Computed values

| Compound | Space group | System | Theory | Remark | Result | measured |
|---|---|---|---|---|---|---|
| CsCl-type AgLi | - | - | AM05 | doubtful | mean Fermi velocity 8.894 10⁵ m/s | - |
| Co-Pt-Pd compound CoPtPd | No. 156 | - | PW91 | - | density of states within about 0.2 eV of the Fermi level 1.038 states/eV per atom; mean Fermi velocity 3.838 10⁵ m/s; spin polarisation near the Fermi level -66.55 %; largest spin moment on one atom 1.987 μB | - |
| ordered AlP<sub>0.5</sub>As<sub>0.5</sub> | No. 160 | uniaxial [1-100] strain of -1% | r2SCAN+D3(BJ) | - | volume 21 Å³ per atom | - |
| GaIn<sub>3</sub>P<sub>2</sub>Sb<sub>2</sub> | No. 35 | at a pressure of 4 GPa | r2SCAN | - | volume 27 Å³ per atom | - |
| Pt-Pd-Cu-Al compound PtPd<sub>3</sub>CuAl<sub>3</sub> | No. 99 | -3.6% equibiaxial strain in (100), other strain components zero | r2SCAN | - | mean distance to the nearest neighbour 2.547 Å; shortest distance from Pt to its first shell of neighbours 2.530 Å; longest distance from Pt to its first shell of neighbours 3.026 Å | - |
| Co3Pd2Si10 | C2/m | on the lattice of Co3Ni2Si10 | PBE | - | density of states within about 0.4 eV of the Fermi level 0.197 states/eV per atom | - |
| Al<sub>3</sub>Ca<sub>3</sub>LaO<sub>12</sub>Ta | No. 38 | using the Sr<sub>3</sub>LaTaAl<sub>3</sub>O<sub>12</sub> cell parameters | vdW-DF-C09 | - | density of states within about 0.4 eV of the Fermi level 0.244 states/eV per atom | - |
| Ag-Cu-Ti compound Ag<sub>2</sub>CuTi | No. 123 | at a pressure of 16 GPa | PBEsol | - | lattice constant a 3.754 Å; lattice constant c 4.017 Å; density 9.597 g/cm³; mean distance to the nearest neighbour 2.655 Å | - |
| ordered Sn<sub>0.5</sub>Ge<sub>0.5</sub> | No. 225 | - | PW91 | - | volume 25 Å³ per atom | - |
| ScBiAl<sub>2</sub>O<sub>6</sub> (scandium bismuth aluminum oxide) | No. 121 | at a pressure of 2.5 GPa | LDA | - | volume 10 Å³ per atom | - |
| Hf<sub>2</sub>ZrTiN<sub>4</sub> (hafnium zirconium titanium nitride) | No. 10 | +2% equibiaxial strain in (001), other strain components zero | PBEsol | - | density of states within about 0.2 eV of the Fermi level 0.377 states/eV per atom; energy relative to the unstrained cell 15.84 meV/atom; mean in-plane stress, positive in tension 11.70 GPa | - |
| HfSe<sub>2</sub> (hafnium selenide) | No. 122 | - | PBE | - | elastic constant C33 17.85 GPa; elastic constant C44 6.19 GPa; Poisson's ratio (Hill average) 0.194; longitudinal speed of sound in a polycrystal 1.649 km/s; transverse speed of sound in a polycrystal 1.016 km/s; elastic Debye temperature 101.4 K | - |
| 4H-Ge | - | at a pressure of 3 GPa | LDA | doubtful: so small a gap may close between the k-points | computed band gap 0.0 eV | - |
| MoS<sub>2</sub>Se<sub>2</sub>W | No. 156 | -4.5% equibiaxial strain in (0001), other strain components zero | r2SCAN+D3(BJ) | - | computed smallest direct gap 1.872 eV | MoS2Se2W (alloy, P63/mmc): optical gap = 1.74 eV (nanostructure, UV-Vis absorbance) |
| Br<sub>5</sub>Cs<sub>2</sub>IPb<sub>2</sub> | No. 65 | - | PBEsol | - | electron effective mass 0.21 electron masses | - |
| HgBa<sub>2</sub>CuO<sub>4</sub> (mercury barium copper oxide) | No. 123 | +3% biaxial strain parallel to (001) | LDA | - | computed band gap 0.0 eV | - |
| ScTaO4 | Pmn21 | - | HSE03 | - | computed smallest direct gap 5.570 eV | - |
| AuAlTi<sub>2</sub>O<sub>6</sub> (gold aluminum titanium oxide) | No. 25 | at a pressure of 15 GPa | PBEsol | doubtful | shortest distance from Al to its first shell of neighbours 1.732 Å; longest distance from Al to its first shell of neighbours 1.842 Å | - |
| ordered In<sub>0.25</sub>Ga<sub>0.75</sub>Se | No. 156 | - | HSE06@PBE | - | computed smallest direct gap 1.398 eV | - |
| trigonal Se | - | uniaxial [11-20] strain of -1.5% | rev-vdW-DF2 | doubtful: it relaxed to a cell whose proportions differ from the given one's by over 8% | electron effective mass 0.09 electron masses | - |
| HfTaCN | P3m1 | - | PET-MAD-S 1.6 (machine-learned potential) | - | formation energy -1.2 eV per atom | - |
| CPZr<sub>2</sub> | No. 123 | - | LDA | - | density of states within about 0.2 eV of the Fermi level 0.326 states/eV per atom; mean Fermi velocity 7.001 10⁵ m/s; shear modulus (Hill average) 126.3 GPa; Young's modulus (Hill average) 309.7 GPa; elastic constant C11 347.4 GPa; elastic constant C12 152.9 GPa | - |
| baddeleyite-type O<sub>2</sub>Ti | - | +3% equibiaxial strain in (100), other strain components zero | PBE | - | computed smallest direct gap 2.285 eV | unstrained O2Ti (anatase, I41/amd): smallest direct gap = 3.5 eV |
| In2Ga2SeSTe2 | - | ultrathin sheet | HSE06+D3(BJ) | - | computed band gap 2.3 eV | - |
| In<sub>2</sub>GaP<sub>3</sub> (indium gallium phosphide) | No. 44 | - | MACE-MPA-0 (machine-learned potential) | - | formation energy -0.3 eV per atom | - |
| Ba<sub>2</sub>OSe | No. 156 | - | PBE | - | volume 37 Å³ per atom | - |
| SiC2 | P-3m1 | -1% biaxial strain in the (0001) plane | PBEsol | - | computed band gap 0.0 eV | - |
| CdGeO3 | R-3c | +1% biaxial strain in the (0001) plane | r2SCAN | - | volume 11 Å³ per atom | unstrained CdGeO3 (C2/c): volume = 12.98 Å³/atom (diffraction) |
| C<sub>2</sub>GeSi<sub>2</sub> | No. 160 | - | rev-vdW-DF2 | - | lattice constant a 2.911 Å; lattice constant c 53.25 Å; density 3.897 g/cm³; mean distance to the nearest neighbour 1.912 Å | - |
| BaPbO3 | Imma | started as Imma | PBEsol | - | formation energy -1.8 eV per atom | - |
| SSeTi | No. 164 | using the ZrSSe cell parameters | PBE+D3(BJ) | - | mean distance to the nearest neighbour 2.543 Å; mean distance from the Ti site to its 6 nearest neighbours 2.543 Å | - |
| BiSbTe<sub>3</sub> | - | freestanding sheet, -1.5% equibiaxial in-plane strain | PBEsol+D3 | doubtful | ionization energy 4.9 eV | - |